Calculated properties

Q: What does DFT-PBE give for Zr$_3$Nb$_2$C$_5$ (space group I4/mmm, no. 139)?
A: The unit-cell parameter a is 3.268 Å, the cell parameter along the c axis is 23.00 Å, the ρ$_{calc}$ is 7.023 g cm⁻³, the mean NN distance is 2.270 Å, the distance from carbon to the closest atom in its first coordination shell is 2.239 Å and the longest C–X distance (X = first-shell neighbor) is 2.390 Å.

Q: What does DFT-PBEsol give for Bi4Si3O12 (space group I-43d)?
A: The unit-cell parameter a is 10.28 Å, the ρ$_{calc}$ is 6.805 g cm⁻³, the mean NN distance is 1.757 Å, the distance from bismuth to the closest atom in its first coordination shell is 2.193 Å and the longest Bi–X distance (X = first-shell neighbor) is 2.193 Å.
In the lab, it shows a = 10.278 Å (diffraction) and a density of 6.6 g/cm³ (eulytite, 298 K, specific gravity).

Q: What does DFT-PBEsol give for LiSbHf$_2$O$_6$ (space group I-42m, no. 121) (under 4 GPa)?
A: The unit-cell parameter a is 5.512 Å, the cell parameter along the c axis is 8.109 Å, the ρ$_{calc}$ is 7.842 g cm⁻³, the mean NN distance is 2.116 Å, the distance from lithium to the closest atom in its first coordination shell is 2.537 Å and the longest Li–X distance (X = first-shell neighbor) is 2.756 Å.

Q: What does DFT-PBEsol give for PdAu (space group R-3m, no. 166) ((10-10)-plane biaxial strain: +2.4%)?
A: The unit-cell parameter a is 2.779 Å, the cell parameter along the c axis is 14.04 Å, the ρ$_{calc}$ is 15.70 g cm⁻³, the mean NN distance is 2.779 Å, the distance from palladium to the closest atom in its first coordination shell is 2.779 Å and the longest Pd–X distance (X = first-shell neighbor) is 2.888 Å.

Q: What does DFT-r2SCAN give for rutile CrO$_2$ (space group P4$_2$/mnm, no. 136)?
A: The unit-cell parameter a is 4.418 Å, the cell parameter along the c axis is 2.919 Å, the ρ$_{calc}$ is 4.896 g cm⁻³ and the mean NN distance is 1.892 Å.
In experiments on it, a = 4.423, c = 2.917 Å (rutile, diffraction) and the density is 4.8 g/cm³ (powder).

Task: estimate the DFT-r2SCAN result for PdCuAuSn (space group Pmm2, no. 25).
Answer: unit-cell parameter a 4.508 Å, lattice constant b 5.990 Å, cell parameter along the c axis 4.852 Å, ρ$_{calc}$ 12.31 g cm⁻³, mean NN distance 2.754 Å and distance from palladium to the closest atom in its first coordination shell 2.739 Å

Q: What does DFT-r2SCAN give for Ta$_2$V$_3$Si (space group P6$_3$/mmc, no. 194) ((0001)-plane biaxial strain: +4.5%)?
A: The unit-cell parameter a is 5.143 Å, the cell parameter along the c axis is 8.017 Å, the ρ$_{calc}$ is 9.817 g cm⁻³, the mean NN distance is 2.618 Å, the distance from tantalum to the closest atom in its first coordination shell is 2.874 Å and the longest Ta–X distance (X = first-shell neighbor) is 3.126 Å.

Task: estimate the DFT-PBEsol result for GeSi$_3$ (space group Cm, no. 8).
Answer: unit-cell parameter a 20.18 Å, lattice constant b 3.891 Å, cell parameter along the c axis 6.732 Å, ρ$_{calc}$ 3.136 g cm⁻³, mean NN distance 2.363 Å and lattice parameter β (conventional cell) 109.5 °

Task: estimate the PBE+U result for BaLaCr2O6 (space group Pmn21).
Answer: unit-cell parameter a 7.985 Å, lattice constant b 5.566 Å and cell parameter along the c axis 5.570 Å

Task: estimate the PBE+D3(BJ) result for Sn$_2$S$_3$Se (space group P3m1, no. 156).
Answer: unit-cell parameter a 3.709 Å, cell parameter along the c axis 23.48 Å, ρ$_{calc}$ 4.899 g cm⁻³ and mean NN distance 2.612 Å

Q: What does DFT-PBE give for pyrochlore Pb2Ta2O7 (space group Fd-3m) (at 6 GPa)?
A: The unit-cell parameter a is 10.68 Å, the ρ$_{calc}$ is 9.680 g cm⁻³, the mean NN distance is 2.085 Å, the distance from oxygen to the closest atom in its first coordination shell is 1.999 Å, the longest O–X distance (X = first-shell neighbor) is 2.313 Å and the relative change in volume ΔV/V$_0$ is -3.505 %.

Q: What does DFT-PBE give for Zr$_7$C$_3$N$_4$ (space group C2/m, no. 12) ((001)-plane biaxial strain: +1.6%)?
A: The unit-cell parameter a is 14.57 Å, the lattice constant b is 3.339 Å, the cell parameter along the c axis is 8.000 Å, the ρ$_{calc}$ is 6.752 g cm⁻³, the mean NN distance is 2.321 Å and the distance from nitrogen to the closest atom in its first coordination shell is 2.315 Å.

Task: estimate the DFT-PBEsol result for TiAl (space group P-6m2, no. 187).
Answer: unit-cell parameter a 2.845 Å, cell parameter along the c axis 4.621 Å, ρ$_{calc}$ 3.838 g cm⁻³, mean NN distance 2.835 Å, distance from aluminum to the closest atom in its first coordination shell 2.835 Å and longest Al–X distance (X = first-shell neighbor) 2.845 Å
Experimentally, TiAl (P4/mmm) has a density of 3.91 g/cm³.

Q: What does PBE+D3(BJ) give for NbW$_2$MoS$_8$ (space group P3m1, no. 156)?
A: The unit-cell parameter a is 3.187 Å, the cell parameter along the c axis is 24.05 Å, the ρ$_{calc}$ is 6.381 g cm⁻³, the mean NN distance is 2.419 Å, the distance from tungsten to the closest atom in its first coordination shell is 2.413 Å and the longest W–X distance (X = first-shell neighbor) is 2.414 Å.

Task: estimate the rev-vdW-DF2 result for Ge$_4$S$_2$SeTe (space group Pm, no. 6).
Answer: unit-cell parameter a 4.475 Å, lattice constant b 3.863 Å, cell parameter along the c axis 10.86 Å, ρ$_{calc}$ 4.962 g cm⁻³, mean NN distance 2.533 Å and lattice parameter β (conventional cell) 90.02 °

Task: estimate the DFT-PBEsol result for Cs$_3$LuCl$_3$Br$_3$ (space group R3m, no. 160) (under 1.5 GPa).
Answer: unit-cell parameter a 8.327 Å, cell parameter along the c axis 18.75 Å, ρ$_{calc}$ 4.070 g cm⁻³, mean NN distance 2.853 Å, distance from bromine to the closest atom in its first coordination shell 2.686 Å and longest Br–X distance (X = first-shell neighbor) 2.686 Å